Relaxed structures from a DFT study of interstitial W in PbS (Fm-3m)

They can include metastable forms and reference structures, such as a clean host or a free molecule. Learned potentials proposed many of the starting structures, and made any amorphous part.

A periodic cell (Pb27S27W, charge +4), relaxed in r2SCAN+rVV10 with forces of up to 0.28 eV/Å left:
55
Lattice="8.9129 0 -8.9129 0 8.9129 -8.9129 8.9129 8.9129 0" pbc="T T T"
Pb 14.867 14.861 -17.801
Pb 14.853 17.742 -14.871
S 8.942 8.892 -14.83
S 11.893 11.958 -14.763
S 14.611 14.47 -14.612
W 12.895 13.349 -13.354
S 14.618 12.255 -12.117
Pb 8.894 2.966 -11.86
S 11.962 8.743 -11.894
Pb 8.896 8.939 -11.888
Pb 14.87 8.925 -11.862
S 6.005 9.074 -11.851
Pb 5.963 11.888 -11.86
S 8.855 11.919 -11.88
S 11.893 14.763 -11.95
S 9.049 5.97 -11.833
Pb 6.283 6.189 -11.638
Pb 11.623 11.451 -11.521
S 11.968 5.961 -8.993
S 5.966 11.902 -8.975
S 8.946 2.974 -8.908
Pb 8.898 5.94 -8.885
S 3 8.939 -8.908
Pb 5.934 8.91 -8.897
S 8.942 8.905 -8.889
Pb 11.883 8.899 -8.935
S 14.873 8.91 -8.871
Pb 14.867 11.814 -8.883
Pb 8.899 11.878 -8.923
S 8.986 14.838 -8.89
Pb 2.935 5.934 -8.843
S 5.998 5.921 -8.807
S 11.921 11.938 -8.829
Pb 11.59 6.316 -6.289
Pb 6.26 11.613 -6.141
S 5.991 2.743 -6.031
Pb 8.798 2.911 -5.961
S 2.843 5.993 -5.99
Pb 2.936 8.815 -5.978
S 11.919 9.013 -5.951
Pb 11.888 11.875 -5.955
Pb 8.877 14.826 -5.962
Pb 5.943 5.9 -5.937
S 8.815 5.903 -5.887
S 5.963 8.707 -5.894
Pb 8.871 8.877 -5.941
S 9.038 11.846 -5.944
Pb 3.01 5.909 -2.997
Pb 8.812 5.965 -2.953
S 8.98 8.923 -2.96
Pb 2.933 0.05 -2.946
S 2.872 2.88 -2.919
S 6.001 6.128 -2.807
Pb 2.933 2.943 -0.08
Pb 8.906 8.902 -0.014

A periodic cell (Pb27S27W, charge +4, atomic moments summing to 1.6 μB), relaxed in r2SCAN+rVV10:
55
Lattice="8.9129 0 -8.9129 0 8.9129 -8.9129 8.9129 8.9129 0" pbc="T T T"
Pb 14.864 17.793 -14.884
S 8.926 8.907 -14.841
S 12.025 12.069 -14.785
S 14.642 14.538 -14.645
W 13.175 13.314 -13.191
S 14.773 12.102 -12.019
S 9.015 5.934 -11.891
Pb 8.895 8.905 -11.891
S 11.896 8.882 -11.867
S 5.968 9.068 -11.875
S 8.9 11.87 -11.858
S 11.961 14.831 -11.945
Pb 6.268 6.263 -11.647
Pb 11.584 11.549 -11.589
S 11.918 5.934 -8.999
S 5.943 11.892 -9.011
Pb 5.976 2.926 -8.873
S 8.925 2.969 -8.913
Pb 8.89 5.934 -8.903
Pb 2.944 5.957 -8.88
S 3 8.908 -8.927
Pb 5.936 8.908 -8.91
S 8.931 8.895 -8.907
Pb 11.869 8.897 -8.911
S 14.863 8.911 -8.909
Pb 8.891 11.868 -8.897
S 11.867 11.866 -8.905
S 8.955 14.831 -8.925
S 5.958 5.928 -8.849
Pb 11.632 6.25 -6.262
Pb 6.214 11.609 -6.227
S 6.008 2.791 -6.007
Pb 8.866 2.919 -5.98
Pb 5.95 5.918 -5.969
S 2.863 6.048 -5.977
Pb 2.938 8.89 -5.993
Pb 8.886 8.897 -5.955
Pb 8.915 14.865 -5.969
Pb 2.961 2.983 -5.942
S 8.842 5.924 -5.93
S 5.943 8.736 -5.925
S 11.894 9.04 -5.949
S 9.007 11.888 -5.933
Pb 2.961 0.055 -2.983
Pb 0.055 2.965 -2.962
S 2.957 2.964 -2.964
Pb 5.937 2.996 -2.975
Pb 2.994 5.934 -3.006
Pb 8.873 5.965 -2.951
Pb 5.972 8.905 -2.965
S 8.949 8.911 -2.976
S 5.991 6.076 -2.862
Pb 2.957 2.96 -0.061
Pb 5.963 5.956 -0.009
Pb 8.913 8.913 -0.013

A periodic cell (Pb27S27W, charge +2, atomic moments summing to 1.7 μB), relaxed in r2SCAN+rVV10 with forces of up to 0.23 eV/Å left:
55
Lattice="8.9129 0 -8.9129 0 8.9129 -8.9129 8.9129 8.9129 0" pbc="T T T"
S 8.936 8.893 -14.862
Pb 8.905 11.819 -14.896
Pb 14.861 17.728 -14.879
S 12.121 12.034 -14.762
S 14.722 14.546 -14.714
W 13.082 13.603 -13.099
S 14.755 12.053 -12.126
S 9.011 5.952 -11.932
Pb 8.9 8.921 -11.921
S 11.943 8.861 -11.918
S 5.985 8.992 -11.911
S 8.838 11.904 -11.906
S 11.855 15.031 -11.817
Pb 6.233 6.183 -11.575
Pb 11.593 11.594 -11.611
S 5.961 11.858 -9.055
S 11.956 5.951 -8.991
S 8.944 2.973 -8.939
Pb 8.902 5.944 -8.914
S 2.995 8.921 -8.936
Pb 5.937 8.911 -8.904
S 8.93 8.908 -8.917
Pb 11.905 8.918 -8.916
S 14.879 8.897 -8.929
Pb 14.885 11.821 -8.907
Pb 2.989 11.879 -8.906
Pb 8.907 11.885 -8.917
S 11.909 11.895 -8.855
Pb 5.963 14.826 -8.878
S 8.969 14.837 -8.949
Pb 8.928 17.798 -8.942
Pb 2.965 5.941 -8.825
S 5.968 5.911 -8.793
Pb 11.562 6.169 -6.233
S 6.065 2.759 -6.06
Pb 6.146 11.691 -6.14
S 2.868 6.009 -5.956
S 5.958 8.718 -5.95
Pb 2.975 8.905 -5.957
Pb 8.892 8.903 -5.958
S 11.918 8.968 -5.971
S 9.065 11.853 -5.959
Pb 8.872 14.825 -5.963
Pb 2.98 2.977 -5.946
Pb 5.902 5.879 -5.909
S 8.787 5.909 -5.949
Pb 2.959 0.112 -2.979
Pb 5.935 2.986 -2.981
Pb 2.98 5.943 -2.985
Pb 8.829 5.941 -2.979
Pb 5.943 8.912 -2.988
S 8.955 8.925 -2.986
Pb 8.896 11.891 -2.994
S 2.927 2.988 -2.936
S 5.977 6.032 -2.862

A periodic cell (Pb27S27W, charge +2, atomic moments summing to 2.9 μB), relaxed in r2SCAN+rVV10:
55
Lattice="8.9129 0 -8.9129 0 8.9129 -8.9129 8.9129 8.9129 0" pbc="T T T"
Pb 8.903 11.816 -14.88
Pb 14.844 17.757 -14.86
S 8.928 8.888 -14.83
S 12.107 12.008 -14.815
S 14.708 14.585 -14.703
W 13.15 13.546 -13.154
S 14.815 12.025 -12.091
S 9.025 5.915 -11.885
Pb 8.877 8.873 -11.889
S 11.874 8.929 -11.851
S 5.938 9.012 -11.895
S 8.902 11.846 -11.852
S 11.876 15.008 -11.856
Pb 6.207 6.165 -11.573
Pb 11.622 11.609 -11.631
S 11.901 5.919 -9.021
S 5.936 11.848 -9.024
S 8.908 2.971 -8.901
Pb 2.944 5.937 -8.866
Pb 8.889 5.921 -8.895
S 2.976 8.898 -8.891
Pb 5.92 8.88 -8.893
S 8.914 8.901 -8.891
Pb 11.865 8.871 -8.896
S 14.854 8.887 -8.914
S 11.863 11.849 -8.905
Pb 14.867 11.822 -8.912
Pb 2.963 11.867 -8.914
Pb 8.879 11.86 -8.888
Pb 5.93 14.826 -8.905
S 8.925 14.842 -8.912
Pb 8.899 17.793 -8.917
S 5.946 5.898 -8.783
Pb 11.568 6.151 -6.203
Pb 6.123 11.624 -6.131
S 6.041 2.789 -6.034
S 2.864 6.016 -5.977
Pb 2.94 8.9 -5.972
Pb 2.956 2.973 -5.928
Pb 5.884 5.86 -5.897
S 8.776 5.901 -5.93
S 5.95 8.726 -5.94
Pb 8.87 8.876 -5.944
S 11.909 9 -5.919
S 9.03 11.853 -5.929
Pb 8.901 14.824 -5.935
Pb 2.956 0.072 -2.974
S 2.974 3.02 -2.974
Pb 5.919 2.974 -2.969
Pb 2.991 5.913 -2.999
Pb 5.951 8.909 -2.96
S 8.913 8.895 -2.953
Pb 8.901 11.873 -2.973
Pb 8.868 5.937 -2.948
S 5.986 6.027 -2.864

A periodic cell (Pb27S27W), relaxed in r2SCAN+rVV10 with forces of up to 0.12 eV/Å left:
55
Lattice="8.9129 0 -8.9129 0 8.9129 -8.9129 8.9129 8.9129 0" pbc="T T T"
Pb 11.923 11.915 -17.787
S 8.932 8.893 -14.856
Pb 8.901 11.816 -14.9
Pb 17.767 14.831 -14.851
Pb 14.847 17.7 -14.861
S 12.14 11.986 -14.761
S 14.621 14.538 -14.684
W 12.933 13.749 -13.016
S 14.678 12.034 -12.153
S 12.013 8.814 -11.974
S 9.145 5.988 -11.934
Pb 8.923 8.923 -11.917
S 6.01 8.959 -11.928
S 8.736 11.911 -11.921
Pb 17.792 11.93 -11.911
Pb 11.622 11.632 -11.679
S 11.873 15.197 -11.747
Pb 6.224 6.024 -11.587
S 12.065 5.973 -9.091
S 5.991 11.846 -9.098
S 3.009 8.93 -8.956
S 9.036 14.773 -8.959
Pb 8.961 17.8 -8.956
S 8.958 2.93 -8.935
Pb 8.924 5.932 -8.899
Pb 5.952 8.89 -8.914
S 8.921 8.854 -8.905
Pb 11.926 8.922 -8.934
S 14.872 8.892 -8.937
Pb 14.9 11.818 -8.913
Pb 8.946 11.865 -8.943
Pb 5.97 14.826 -8.875
Pb 2.992 5.92 -8.769
S 11.946 11.908 -8.792
S 6.037 5.902 -8.74
Pb 11.475 6.02 -6.223
S 6.112 2.712 -6.116
Pb 6.057 11.746 -6.073
S 8.623 5.91 -5.952
S 2.741 6.051 -5.989
S 5.939 8.684 -5.954
Pb 2.981 8.944 -5.966
Pb 8.885 8.903 -5.96
S 11.919 8.938 -5.982
S 9.096 11.855 -5.974
Pb 2.993 2.999 -5.93
Pb 5.822 5.839 -5.861
Pb 2.966 0.223 -2.989
Pb 5.914 2.999 -3.01
Pb 3.048 5.944 -3.028
Pb 8.831 5.918 -3.02
Pb 5.964 8.949 -2.996
S 8.989 8.942 -3.002
S 2.846 3.02 -2.881
S 6.072 6.064 -2.799

A periodic cell (Pb27S27W, charge +6), relaxed in r2SCAN+rVV10:
55
Lattice="8.9129 0 -8.9129 0 8.9129 -8.9129 8.9129 8.9129 0" pbc="T T T"
S 8.89 8.913 -14.845
S 12.057 12.118 -14.687
S 14.645 14.683 -14.653
W 13.37 13.353 -13.37
S 14.685 12.125 -12.051
S 12.096 14.683 -12.087
S 9.027 5.932 -11.898
S 11.905 8.786 -11.903
Pb 8.932 8.909 -11.883
S 5.955 9.055 -11.871
Pb 5.969 11.88 -11.856
S 8.854 11.903 -11.885
Pb 11.55 11.503 -11.558
Pb 6.311 6.328 -11.519
S 11.903 5.928 -9.019
S 5.94 11.903 -8.971
S 8.912 2.961 -8.915
Pb 8.917 5.941 -8.909
Pb 2.941 5.97 -8.869
S 2.982 8.91 -8.939
Pb 5.942 8.909 -8.894
S 8.911 8.881 -8.916
Pb 11.886 8.902 -8.929
S 14.843 8.914 -8.89
Pb 8.912 11.882 -8.914
S 11.886 11.895 -8.859
S 8.915 14.824 -8.912
Pb 8.914 17.818 -8.912
Pb 5.986 2.924 -8.829
S 5.928 5.929 -8.805
Pb 11.516 6.323 -6.308
Pb 6.272 11.502 -6.275
Pb 5.955 0.036 -5.955
S 5.992 2.87 -5.992
Pb 8.823 2.924 -5.987
Pb 0.043 5.972 -5.971
S 2.865 6.049 -6.043
Pb 2.922 8.846 -5.991
S 11.871 9.044 -5.957
Pb 11.856 11.871 -5.972
Pb 5.946 5.93 -5.945
S 8.802 5.93 -5.925
S 5.924 8.786 -5.92
Pb 8.898 8.902 -5.941
S 8.969 11.896 -5.941
Pb 2.959 0.035 -2.959
Pb 2.97 5.931 -2.966
S 8.935 8.916 -2.983
Pb 0.084 2.926 -2.93
S 2.918 2.87 -2.925
Pb 8.869 5.976 -2.944
S 6.051 6.06 -2.869
Pb 5.989 8.854 -2.926
Pb 2.924 2.922 -0.091
Pb 5.971 5.974 -0.047

A periodic cell (Pb27S27W, charge +1, atomic moments summing to 0.9 μB), relaxed in r2SCAN+rVV10 with forces of up to 0.16 eV/Å left:
55
Lattice="8.9129 0 -8.9129 0 8.9129 -8.9129 8.9129 8.9129 0" pbc="T T T"
S 8.938 8.9 -14.854
Pb 17.774 14.825 -14.865
Pb 14.866 17.725 -14.883
S 12.152 12.019 -14.795
S 14.681 14.517 -14.68
W 12.987 13.616 -13.022
S 14.757 12.053 -12.147
S 9.088 5.975 -11.947
Pb 8.894 8.903 -11.919
S 11.973 8.9 -11.93
S 5.997 8.981 -11.913
S 8.803 11.903 -11.9
Pb 17.801 11.91 -11.914
S 11.868 15.11 -11.792
Pb 6.227 6.109 -11.599
Pb 11.576 11.626 -11.621
S 5.969 11.854 -9.084
S 11.981 5.966 -9.021
S 8.994 14.799 -8.962
Pb 8.934 17.805 -8.952
S 8.941 2.949 -8.929
Pb 8.897 5.931 -8.919
S 3.007 8.92 -8.942
Pb 5.946 8.891 -8.905
S 8.925 8.877 -8.906
Pb 11.899 8.9 -8.918
S 14.869 8.896 -8.925
Pb 14.911 11.827 -8.918
Pb 2.999 11.895 -8.898
Pb 8.904 11.87 -8.915
Pb 5.957 14.822 -8.868
Pb 2.982 5.933 -8.803
S 5.984 5.907 -8.759
S 11.911 11.891 -8.842
Pb 11.561 6.105 -6.218
S 6.107 2.721 -6.099
Pb 6.095 11.72 -6.104
Pb 8.913 2.91 -6.005
S 8.734 5.919 -5.964
S 2.802 6.038 -5.97
Pb 2.979 8.921 -5.966
Pb 8.871 8.892 -5.968
S 11.92 8.956 -5.971
S 9.091 11.865 -5.966
Pb 2.991 3.004 -5.927
Pb 5.872 5.84 -5.886
S 5.944 8.68 -5.941
Pb 2.953 0.171 -2.977
Pb 5.913 3.008 -3.006
Pb 3.019 5.935 -3.015
Pb 8.824 5.931 -2.995
Pb 5.951 8.931 -3
S 8.979 8.928 -2.995
S 2.913 3.029 -2.931
S 6.026 6.061 -2.808

A periodic cell (Pb27S27W, charge +3, atomic moments summing to 1 μB), relaxed in r2SCAN+rVV10:
55
Lattice="8.9129 0 -8.9129 0 8.9129 -8.9129 8.9129 8.9129 0" pbc="T T T"
Pb 14.868 14.837 -17.792
Pb 14.858 17.752 -14.887
S 8.938 8.89 -14.824
S 11.972 12.033 -14.758
S 14.647 14.431 -14.665
W 13.01 13.343 -13.142
S 14.696 12.132 -12.046
Pb 8.924 2.977 -11.867
S 8.998 5.974 -11.858
S 11.972 8.763 -11.906
Pb 8.895 8.936 -11.888
S 6.002 9.066 -11.878
S 8.801 11.938 -11.883
S 11.877 14.856 -11.88
Pb 6.241 6.242 -11.669
Pb 11.543 11.466 -11.552
S 11.944 5.958 -8.972
S 5.958 11.88 -9.018
S 8.943 2.969 -8.912
S 5.98 5.92 -8.855
Pb 8.889 5.932 -8.889
S 3.006 8.913 -8.916
Pb 5.931 8.898 -8.905
S 8.934 8.897 -8.883
Pb 11.867 8.905 -8.926
S 14.869 8.898 -8.9
Pb 14.883 11.817 -8.878
Pb 8.899 11.862 -8.905
S 8.969 14.824 -8.909
Pb 2.948 5.928 -8.842
S 11.912 11.915 -8.831
Pb 11.633 6.246 -6.237
Pb 6.197 11.656 -6.173
S 6.01 2.728 -6.033
Pb 8.854 2.906 -5.965
Pb 5.938 5.887 -5.95
S 2.844 6.022 -5.956
Pb 2.926 8.857 -5.969
Pb 8.867 8.878 -5.953
S 11.922 9.012 -5.958
Pb 8.874 14.831 -5.958
Pb 2.967 2.978 -5.936
S 8.835 5.905 -5.908
S 5.956 8.684 -5.921
S 9.025 11.857 -5.942
Pb 2.924 0.074 -2.961
Pb 5.926 3.001 -2.976
Pb 2.992 5.91 -3.001
Pb 8.826 5.947 -2.957
Pb 5.95 8.895 -2.966
S 8.966 8.924 -2.962
S 2.893 2.926 -2.926
S 5.976 6.088 -2.844
Pb 2.953 2.965 -0.03
Pb 8.907 8.902 -0.015

A periodic cell (Pb27S27W, charge +3, atomic moments summing to 2.3 μB), relaxed in r2SCAN+rVV10:
55
Lattice="8.9129 0 -8.9129 0 8.9129 -8.9129 8.9129 8.9129 0" pbc="T T T"
Pb 14.85 17.756 -14.881
S 8.924 8.882 -14.829
S 12.141 12.025 -14.745
S 14.716 14.566 -14.71
W 13.136 13.572 -13.146
S 14.737 12.056 -12.115
S 8.993 5.925 -11.902
Pb 8.88 8.911 -11.894
S 11.902 8.877 -11.871
S 5.961 8.981 -11.878
S 8.867 11.871 -11.869
S 11.868 14.956 -11.831
Pb 6.243 6.177 -11.573
Pb 11.601 11.588 -11.621
S 11.92 5.933 -8.955
S 5.934 11.859 -9.035
S 8.923 2.964 -8.913
Pb 8.88 5.927 -8.887
S 2.993 8.896 -8.911
Pb 5.928 8.903 -8.901
S 8.925 8.881 -8.898
Pb 11.863 8.899 -8.903
S 14.856 8.88 -8.903
Pb 14.881 11.814 -8.891
Pb 8.882 11.857 -8.897
S 11.885 11.867 -8.874
Pb 5.94 14.839 -8.907
S 8.946 14.82 -8.928
Pb 2.937 5.941 -8.82
S 5.95 5.903 -8.813
Pb 11.562 6.166 -6.242
Pb 6.138 11.635 -6.147
S 6.047 2.78 -6.039
Pb 8.88 2.901 -5.983
Pb 2.949 8.89 -5.957
Pb 8.87 8.895 -5.96
Pb 8.894 14.83 -5.952
Pb 5.908 5.877 -5.914
S 8.823 5.915 -5.934
S 2.892 6.001 -5.923
S 5.942 8.711 -5.925
S 11.895 8.951 -5.941
S 9.043 11.862 -5.924
Pb 11.864 11.875 -5.942
Pb 2.942 0.077 -2.975
Pb 5.931 2.975 -2.97
Pb 2.974 5.931 -2.978
Pb 8.816 5.944 -2.956
Pb 5.932 8.9 -2.976
S 8.94 8.891 -2.969
Pb 8.907 11.865 -2.97
S 2.932 2.988 -2.933
S 5.952 6.027 -2.881
Pb 2.949 2.951 -0.003
Pb 8.895 8.896 -0.012

A periodic cell (Pb27S27W, charge +5, atomic moments summing to 0.8 μB), relaxed in r2SCAN+rVV10 with forces of up to 0.12 eV/Å left:
55
Lattice="8.9129 0 -8.9129 0 8.9129 -8.9129 8.9129 8.9129 0" pbc="T T T"
S 8.89 8.909 -14.848
S 11.951 12.203 -14.793
S 14.659 14.637 -14.668
W 13.371 13.258 -13.369
S 12.081 14.636 -12.07
S 9.023 5.914 -11.898
S 11.894 8.801 -11.895
Pb 8.927 8.901 -11.884
S 5.956 9.101 -11.868
Pb 5.954 11.897 -11.872
S 8.907 11.881 -11.882
S 14.791 12.199 -11.944
Pb 6.279 6.299 -11.552
Pb 11.589 11.52 -11.594
S 11.901 5.907 -9.018
S 8.913 2.962 -8.913
Pb 8.917 5.94 -8.911
Pb 2.945 5.962 -8.884
S 2.978 8.906 -8.938
Pb 5.941 8.903 -8.9
S 8.911 8.888 -8.916
Pb 11.889 8.901 -8.924
S 14.844 8.91 -8.891
S 5.943 11.88 -8.918
Pb 8.911 11.875 -8.914
S 11.881 11.874 -8.911
S 8.914 14.825 -8.913
Pb 8.913 17.811 -8.913
Pb 5.973 2.929 -8.831
S 5.929 5.911 -8.807
Pb 11.551 6.299 -6.272
Pb 6.234 11.521 -6.236
S 5.952 2.873 -5.953
Pb 8.825 2.93 -5.976
Pb 0.027 5.964 -5.969
S 2.873 6.072 -6.037
Pb 2.927 8.891 -5.985
S 11.867 9.098 -5.962
Pb 11.868 11.891 -5.957
Pb 5.936 0 -5.937
Pb 5.937 5.943 -5.936
S 8.804 5.91 -5.926
S 5.932 8.802 -5.931
Pb 8.902 8.9 -5.938
S 8.916 11.876 -5.946
Pb 2.977 0 -2.978
S 2.959 2.872 -2.963
Pb 2.979 5.943 -2.976
S 8.933 8.913 -2.982
Pb 0.082 2.932 -2.941
Pb 8.887 5.969 -2.943
S 6.042 6.077 -2.876
Pb 5.989 8.897 -2.927
Pb 2.938 2.927 -0.089
Pb 5.971 5.966 -0.029

A periodic cell (Pb27S27W, charge +3, atomic moments summing to 2.2 μB), relaxed in r2SCAN+rVV10:
55
Lattice="8.9129 0 -8.9129 0 8.9129 -8.9129 8.9129 8.9129 0" pbc="T T T"
S 14.92 14.767 -14.996
Pb 11.819 8.932 -14.907
S 11.816 11.896 -14.864
S 8.924 9.088 -14.833
Pb 9.175 6.178 -14.58
Pb 14.623 11.577 -14.629
Pb 11.851 5.962 -11.906
S 5.939 8.919 -11.882
Pb 8.849 8.931 -11.938
S 11.881 8.933 -11.877
S 8.893 11.896 -11.944
Pb 11.823 11.888 -11.939
S 14.838 11.868 -11.856
Pb 14.797 14.853 -11.9
S 8.967 5.943 -11.802
S 11.914 14.86 -11.845
Pb 14.383 6.252 -9.374
Pb 9.127 11.576 -9.131
S 8.893 2.883 -8.993
Pb 11.758 2.941 -8.977
S 5.824 5.983 -9.017
Pb 5.859 8.856 -8.983
Pb 11.802 8.881 -8.966
Pb 17.758 8.919 -8.963
Pb 14.794 11.87 -8.965
Pb 11.856 14.858 -8.961
Pb 8.823 5.897 -8.926
S 8.9 8.799 -8.891
S 2.964 8.92 -8.906
S 14.855 8.989 -8.904
S 11.908 11.872 -8.922
S 5.97 11.976 -8.885
S 11.66 5.917 -8.811
S 8.758 14.767 -8.844
W 7.151 13.566 -7.695
S 8.684 12.241 -6.155
S 5.852 2.882 -5.96
Pb 8.866 2.995 -5.982
Pb 5.918 5.901 -6.018
Pb 11.801 5.964 -5.959
S 11.906 8.929 -5.954
Pb 14.793 8.915 -5.998
Pb 8.874 8.963 -5.971
Pb 11.819 11.875 -5.96
S 3.042 5.945 -5.883
S 8.957 6.131 -5.891
S 5.957 8.802 -5.946
S 6.038 5.917 -3.182
Pb 5.861 2.943 -3.086
S 2.955 2.999 -2.977
Pb 8.885 5.968 -3.043
Pb 5.878 8.881 -3.042
Pb 11.822 8.919 -3.021
Pb 8.882 11.871 -3.019
S 8.892 8.929 -2.941

A periodic cell (Pb27S27W, charge +1, atomic moments summing to 1 μB), relaxed in r2SCAN+rVV10 with forces of up to 0.25 eV/Å left:
55
Lattice="8.9129 0 -8.9129 0 8.9129 -8.9129 8.9129 8.9129 0" pbc="T T T"
Pb 11.87 11.888 -17.781
Pb 8.925 8.9 -17.746
S 11.991 11.845 -14.969
S 8.945 8.921 -14.888
Pb 11.935 14.853 -14.886
S 14.875 14.862 -14.884
Pb 5.95 8.895 -14.837
Pb 14.808 11.886 -14.839
Pb 8.922 11.892 -14.746
S 14.52 12.03 -11.974
S 8.905 5.822 -11.872
S 11.921 8.904 -11.935
Pb 14.813 8.876 -11.862
S 5.976 8.957 -11.902
Pb 5.931 11.864 -11.855
Pb 11.792 11.879 -11.881
Pb 8.95 14.763 -11.893
Pb 14.799 14.835 -11.882
S 11.928 14.863 -11.916
Pb 11.878 17.73 -11.892
Pb 8.878 8.929 -11.818
S 8.729 11.724 -11.668
Pb 17.141 11.129 -11.191
S 11.9 5.952 -8.953
S 11.921 11.889 -9.011
S 8.927 14.933 -8.975
Pb 5.911 2.955 -8.852
S 5.954 5.891 -8.935
Pb 3.032 5.967 -8.924
S 14.806 8.839 -8.898
S 2.936 8.902 -8.946
Pb 5.968 8.929 -8.902
Pb 11.902 8.894 -8.894
S 8.899 8.956 -8.934
S 5.944 11.841 -8.93
Pb 8.907 11.878 -8.87
Pb 5.949 14.841 -8.899
Pb 8.937 5.927 -8.833
S 8.991 3.115 -8.552
Pb 0.033 6.062 -6.088
Pb 12.023 11.879 -6.082
S 6.031 2.976 -5.981
S 3.006 5.932 -5.999
Pb 5.98 5.97 -5.979
S 8.925 5.973 -5.985
Pb 3.04 8.905 -5.982
S 11.917 8.861 -5.993
Pb 8.957 8.829 -5.905
S 5.957 8.903 -5.939
S 9.001 11.86 -5.751
W 0.839 3.86 -3.769
S 2.83 2.922 -3.062
S 9.073 8.565 -3.115
S 6.015 6.01 -2.996
Pb 3.154 6.065 -2.979

A periodic cell (Pb27S27W, charge +1, atomic moments summing to 2.2 μB), relaxed in r2SCAN+rVV10 with forces of up to 0.26 eV/Å left:
55
Lattice="8.9129 0 -8.9129 0 8.9129 -8.9129 8.9129 8.9129 0" pbc="T T T"
Pb 8.919 8.86 -17.753
Pb 11.886 11.897 -17.792
Pb 8.915 6.089 -14.991
S 8.93 8.932 -14.879
Pb 11.913 14.861 -14.857
S 14.907 14.851 -14.86
Pb 14.843 17.793 -14.852
Pb 8.935 11.878 -14.808
S 11.886 11.875 -14.847
Pb 14.766 11.882 -14.847
S 14.587 12.068 -11.971
S 9.011 5.686 -11.862
Pb 14.781 8.846 -11.878
S 11.925 8.973 -11.882
Pb 5.94 11.84 -11.862
Pb 11.821 11.892 -11.887
Pb 8.946 14.755 -11.898
S 11.954 14.918 -11.875
Pb 14.826 14.864 -11.9
Pb 11.88 17.789 -11.899
Pb 8.882 8.869 -11.835
S 5.975 8.958 -11.849
S 8.763 11.686 -11.796
Pb 17.151 11.156 -11.243
S 5.973 5.911 -8.916
Pb 8.943 5.934 -8.879
Pb 3.033 5.983 -8.919
S 11.912 5.952 -8.898
S 2.968 8.922 -8.914
Pb 5.96 8.91 -8.911
Pb 11.892 8.883 -8.887
S 14.825 8.855 -8.855
S 8.918 8.97 -8.93
Pb 8.91 11.847 -8.942
S 6.002 11.856 -8.924
S 11.956 11.89 -8.917
Pb 5.941 14.834 -8.897
S 8.938 14.939 -8.924
Pb 14.803 11.851 -8.85
S 9.056 3.144 -8.686
Pb 3.129 2.965 -6.056
S 5.989 2.971 -5.985
Pb 5.952 5.972 -5.982
Pb 3.023 8.898 -5.972
S 3.019 5.949 -5.945
S 8.949 5.919 -5.932
Pb 8.933 8.791 -5.925
S 5.953 8.91 -5.898
S 11.903 8.92 -5.95
S 8.817 11.756 -5.92
W 0.836 3.77 -4.052
S 9.073 8.583 -3.091
Pb 3.114 6.047 -2.95
S 6.03 6.012 -2.969
S 2.779 3.078 -2.941

A periodic cell (Pb27S27W), relaxed in r2SCAN+rVV10 with forces of up to 0.10 eV/Å left:
55
Lattice="8.9129 0 -8.9129 0 8.9129 -8.9129 8.9129 8.9129 0" pbc="T T T"
Pb 11.847 11.864 -17.761
S 14.809 14.706 -15.204
Pb 5.987 8.903 -14.886
S 8.97 8.981 -14.866
Pb 11.925 14.833 -14.869
S 11.883 11.843 -14.787
Pb 8.933 11.891 -14.85
Pb 14.859 11.898 -14.84
Pb 6.63 6.705 -12.5
Pb 8.937 2.978 -11.859
Pb 8.987 8.912 -11.896
S 8.825 11.79 -11.86
Pb 8.965 14.849 -11.87
S 9.315 5.77 -11.815
S 11.875 8.872 -11.843
Pb 11.742 11.744 -11.827
S 12.046 14.877 -11.839
S 5.787 9.342 -11.704
S 14.757 12.005 -11.737
W 14.035 14.073 -11.003
S 5.939 5.958 -9
S 8.889 2.934 -8.886
Pb 8.958 5.92 -8.92
Pb 0.031 8.902 -8.906
S 2.965 8.943 -8.869
S 8.908 8.904 -8.921
S 14.845 8.87 -8.862
Pb 5.927 8.982 -8.9
Pb 8.894 11.844 -8.851
S 8.823 14.818 -8.888
S 11.787 5.962 -8.783
Pb 11.848 8.878 -8.848
S 5.929 11.818 -8.794
S 11.855 11.855 -8.844
Pb 11.842 14.783 -8.836
Pb 5.916 2.839 -8.738
Pb 0.066 5.952 -5.972
S 8.947 5.97 -5.952
Pb 5.967 5.932 -5.946
Pb 2.999 8.898 -5.942
S 5.957 8.87 -5.91
Pb 8.92 8.871 -5.929
S 11.932 8.902 -5.903
Pb 11.857 11.849 -5.897
S 8.915 11.925 -5.91
S 5.945 2.882 -5.812
S 2.976 5.902 -5.822
S 6.184 6.141 -3.165
Pb 6.015 8.895 -3.006
Pb 2.995 0.072 -2.929
S 2.897 2.913 -2.918
Pb 5.916 3.102 -2.919
Pb 3.118 5.915 -2.947
S 8.915 8.857 -2.944
Pb 5.952 5.919 -0.102
